Computed values

Task: estimate the MACE-MPA-0+D3(BJ) (machine-learned potential) result for BaCaSb4O12 (P-31m) (+1.6% biaxial strain in the (0001) plane).
Answer: average volume per atom 15.0 Å3/atom

Q: What does PBEsol give for Co3Pt2Cu3 (#99)?
A: The magnetic moment per atom is 0.72 Bohr magnetons per atom.

Q: What does PBE give for LaScNb2O8 (#82) (remark: doubtful)?
A: The average electron effective mass is 2.09 m_0.

Q: What does HSEsol give for ZrTi3O8 (C222)?
A: The computed Eg (direct) is 3.680 eV.

Task: estimate the PET-OMat-S (machine-learned potential) result for a sheet of In2TaNbP4Cl4.
Answer: E_form -0.54 eV per atom

Task: estimate the r2SCAN result for Pt2CuAl (#123) ((100) biaxial strain, ε = +1%).
Answer: D(E) averaged from about 0.2 eV below to about 0.2 eV above EF 0.203 states/eV per atom and mean Fermi speed 6.089 10⁵ m/s

Task: estimate the PET-OMAD-S+D3(BJ) (machine-learned potential) result for K2PdCl4 (#123) ((001) biaxial strain, ε = +0.75%).
Answer: average volume per atom 26.6 Å3/atom
In experiments on unstrained K2PdCl4 (P4/mmm), the volume is 28.77 Å³/atom (diffraction).

Q: What does PBEsol give for In6GaP5As2 (#107)?
A: The D(E) averaged from about 0.4 eV below to about 0.4 eV above EF is 0.440 states/eV per atom.

Task: estimate the GFN1-xTB (tight binding) result for wurtzite SiGe (P63mc).
Answer: Hill-averaged shear modulus GH 37.86 GPa, Hill Young's modulus EH 97.34 GPa and total energy with respect to the R-3m structure 16.48 meV atom⁻¹

Task: estimate the PBE result for Ba2CuTlO5 (#123) ((001) biaxial strain, ε = +3%).
Answer: average volume per atom 16.5 Å3/atom
In the lab, unstrained Ba2CuTlO5 (P4/mmm) shows a volume of 15.71 Å³/atom (diffraction).

Task: estimate the PBE result for BeCo (Pm-3m).
Answer: D(E) averaged from about 0.2 eV below to about 0.2 eV above EF 0.969 states/eV per atom, mean Fermi speed 3.421 10⁵ m/s, spin polarisation of the electronic states near the Fermi level -51.97 % and maximum spin magnetic moment on a single atom 0.371 μ_B

Q: What does LAK give for fcc Ag?
A: The mean Fermi speed is 14.45 10⁵ m/s, the ħω_p (directional average) is 8.963 eV and the (ρλ)_avg over directions is 9.065 10⁻¹⁶ Ω m².
Experimentally, it has a plasma energy of 9.2 eV (optical constants).

Q: What does PBE give for ordered In0.5Al0.5Sb (#160) (at a pressure of 1 GPa)?
A: The average volume per atom is 32.5 Å3/atom.

Q: What does HSE06@PBE give for an atomically thin sheet of Sn3ZnO4 (ε_biax = +3% in plane) (remark: doubtful)?
A: The CBM depth below vacuum is 2.50 eV.

Task: estimate the PET-OMat-S (machine-learned potential) result for SrSe (#225) (under +1.2% shear between [001] and [110]).
Answer: total energy per atom referenced to zero strain 0.301 meV atom⁻¹ and σ_shear 0.254 GPa

Task: estimate the PBE result for Ba2TiTaO6 (#123) (-2.25% biaxial strain parallel to (001), zero out-of-plane strain).
Answer: average nearest-neighbor distance ⟨dNN⟩ 2.154 Å, shortest bond length from Ba to its first coordination sphere 2.774 Å and first-shell Ba bond distance (max.) 2.935 Å

Q: What does rev-vdW-DF2 give for ordered SbTe0.5Se0.5 (#156)?
A: The E_form is -0.16 eV per atom.

Task: estimate the PBE+D3(BJ) result for ordered Hf0.5Ti0.5I4 (#3) (+1% uniaxial deformation along [010]).
Answer: first-shell I bond distance (max.) 2.991 Å and strain averaged over the two transverse directions -0.193 %

Task: estimate the PBE result for CdSb2 (#33).
Answer: bulk modulus K 32 GPa

Q: What does PBE+D3(BJ) give for ordered InTe0.25Se0.5S0.25 (#156) (-2.4% uniaxial deformation along [1-100])?
A: The strain averaged over the two transverse directions is 0.659 %.

Task: estimate the PET-OMat-S (machine-learned potential) result for MnFeNi6 (#123) (+1.6% biaxial strain parallel to (001), zero out-of-plane strain).
Answer: total energy per atom referenced to zero strain 6.723 meV atom⁻¹ and average in-plane stress (tensile positive) 5.840 GPa

Task: estimate the PBE result for PtZnSn2 (#164).
Answer: cell length a 4.395 Å, lattice constant c 5.230 Å, D_calc 9.451 g/cm³ and average nearest-neighbor distance ⟨dNN⟩ 2.702 Å

Task: estimate the PBEsol result for AgNiSn2 (P-3m1).
Answer: D(E) averaged from about 0.2 eV below to about 0.2 eV above EF 0.449 states/eV per atom and mean Fermi speed 7.475 10⁵ m/s

Task: estimate the MACE-MPA-0 (machine-learned potential) result for Mn3SSe2 (#12) ((010) biaxial strain, ε = +3%).
Answer: average volume per atom 19.8 Å3/atom

Task: estimate the PBE+D3(BJ) result for LiAsO2 (#99) (remark: without LO-TO splitting).
Answer: top zone-centre optical mode 596 cm^-1

Q: What does PBE+U give for α-FeSO4 (Cmcm) (spins ferromagnetic)?
A: The magnetic moment per atom is 0.67 Bohr magnetons per atom.

Task: estimate the PBE result for Sc5In2N7 (#166) ((0001) biaxial strain, ε = +1.5%).
Answer: cell length a 3.295 Å, lattice constant c 54.66 Å, D_calc 5.355 g/cm³, average nearest-neighbor distance ⟨dNN⟩ 2.289 Å, shortest bond length from N to its first coordination sphere 2.269 Å and first-shell N bond distance (max.) 2.351 Å

Q: What does r2SCAN give for MgGeO2 (#12)?
A: The average electron effective mass is 0.72 m_0.

Q: What does revPBE give for TaHfC2 (#123) (keeping the TaNbC2 lattice)?
A: The D(E) averaged from about 0.2 eV below to about 0.2 eV above EF is 0.261 states/eV per atom and the mean Fermi speed is 8.163 10⁵ m/s.

Q: What does HSE03 give for HfZrTiSiO8 (#119)?
A: The computed band gap is 5.09 eV.

Q: What does PBE give for a sheet of MoS2?
A: The CBM depth below vacuum is 4.25 eV.

Q: What does PBEsol give for Ba2In2O5 (Ima2) (-2% uniaxial strain along [100])?
A: The cell length a is 16.20 Å, the unit-cell parameter b is 6.198 Å, the lattice constant c is 5.997 Å, the D_calc is 6.446 g/cm³, the average nearest-neighbor distance ⟨dNN⟩ is 2.209 Å and the shortest bond length from In to its first coordination sphere is 2.034 Å.
In the lab, Ba2In2O5 (Ima2) shows a = 16.754, b = 6.105, c = 5.973 Å (diffraction, on the paper's own axes).